First-principles data

* VZrN₂ [P6̄m2]: DFT (PBE) density of states within about 0.2 eV of the Fermi level 0.652 states/eV per atom, mean Fermi velocity 3.522 10⁵ m/s, Drude plasma energy (mean over directions) 4.524 eV, Drude plasma energy (in the basal plane) 3.677 eV, Drude plasma energy (along c) 5.861 eV, resistivity times mean free path, ρλ (mean over directions) 9.453 10⁻¹⁶ Ω m²
* CrZrN₂ [R3̄m]: DFT (LDA) density of states within about 0.2 eV of the Fermi level 0.247 states/eV per atom, mean Fermi velocity 5.222 10⁵ m/s, spin polarisation near the Fermi level -66.78 %, largest spin moment on one atom 1.996 μB
* VZnBaO₄ [I4mm]: rev-vdW-DF2 density of states within about 0.2 eV of the Fermi level 0.390 states/eV per atom
* PbPdAu₂O₄ [I4̄m2]: DFT (PBE) density of states within about 0.2 eV of the Fermi level 0.356 states/eV per atom
* Sn₂Co₃S₂ [R3̄m], ε_biax = -3% in the (112̄0) plane, all other strains zero: DFT (PBEsol) density of states within about 0.2 eV of the Fermi level 0.505 states/eV per atom, spin polarisation near the Fermi level 20.74 %, largest spin moment on one atom 0.294 μB, energy relative to the unstrained cell 28.53 meV/atom, mean in-plane stress, positive in tension -10.68 GPa; vs experiment: unstrained Sn2Co3S2 (rhombohedral shandite-type kagome, R-3m): ordered moment = 0.269 μB (for Co, 2 K, neutron powder diffraction)
* AsTe [Fm-3m], -0.5% biaxial strain in the (001) plane: DFT (PBE) density of states within about 0.2 eV of the Fermi level 0.513 states/eV per atom, mean Fermi velocity 15.14 10⁵ m/s
* NiAs-type MoN [P63/mmc]: DFT (PBEsol) density of states within about 0.2 eV of the Fermi level 0.796 states/eV per atom, mean Fermi velocity 3.680 10⁵ m/s
* Ni₂PdMn [I4/mmm]: SCAN density of states within about 0.2 eV of the Fermi level 0.932 states/eV per atom, mean Fermi velocity 2.704 10⁵ m/s, spin polarisation near the Fermi level -67.75 %, largest spin moment on one atom 3.897 μB
* WMnC₂ [Amm2]: DFT (PBEsol) density of states within about 0.2 eV of the Fermi level 0.439 states/eV per atom, mean Fermi velocity 3.939 10⁵ m/s
* NbPBr [P6̄m2]: vdW-DF-C09 density of states within about 0.2 eV of the Fermi level 0.458 states/eV per atom
* CuNi₃Co₄ [Pmmm], under an applied pressure of 2 GPa: AM05 density of states within about 0.2 eV of the Fermi level 1.182 states/eV per atom, spin polarisation near the Fermi level -71.79 %, largest spin moment on one atom 1.600 μB
* rocksalt ZrN [Fm3̄m]: DFT (LDA) density of states within about 0.2 eV of the Fermi level 0.318 states/eV per atom, mean Fermi velocity 10.58 10⁵ m/s
* VBaSe₃ [P6₃/mmc], without spin polarization: WC density of states within about 0.2 eV of the Fermi level 1.073 states/eV per atom
* AsSb₃ [Cm]: DFT (r2SCAN) (remark: doubtful) density of states within about 0.2 eV of the Fermi level 0.052 states/eV per atom
* NiPt₂ZrGe₄ [Pm]: DFT (PBE) density of states within about 0.2 eV of the Fermi level 0.544 states/eV per atom
* WVSe₄, 2D sheet: DFT (LDA) density of states within about 0.2 eV of the Fermi level 0.429 states/eV per atom
* CdPdMgLi [F4̄3m]: LDA (VWN) density of states within about 0.2 eV of the Fermi level 0.371 states/eV per atom, mean Fermi velocity 9.208 10⁵ m/s
* OsCaO₂Se [P4/mmm], under an applied pressure of 9 GPa: DFT (PBE) (remark: doubtful) density of states within about 0.2 eV of the Fermi level 0.435 states/eV per atom
* FeVC [P3m1]: DFT (r2SCAN) density of states within about 0.2 eV of the Fermi level 0.677 states/eV per atom, mean Fermi velocity 2.753 10⁵ m/s, spin polarisation near the Fermi level 26.31 %, largest spin moment on one atom 1.843 μB
* Sr2NbTiO6 [P4/mmm], +1.5% biaxial strain in the (110) plane: DFT (PBEsol) (remark: doubtful: the k-mesh, or the interpolation on it, may be too coarse) density of states within about 0.2 eV of the Fermi level 0.195 states/eV per atom
* InS [Fm-3m], on the lattice of InSe: DFT (LDA) density of states within about 0.2 eV of the Fermi level 0.580 states/eV per atom, mean Fermi velocity 6.763 10⁵ m/s
* BiO₂ [P4₂/mnm], under an applied pressure of 8 GPa: DFT (LDA) density of states within about 0.2 eV of the Fermi level 0.346 states/eV per atom
* WReTe4, sheet: DFT (LDA) density of states within about 0.2 eV of the Fermi level 0.347 states/eV per atom
* Na₂Br₃ [R3̄c]: PW91 density of states within about 0.2 eV of the Fermi level 0.836 states/eV per atom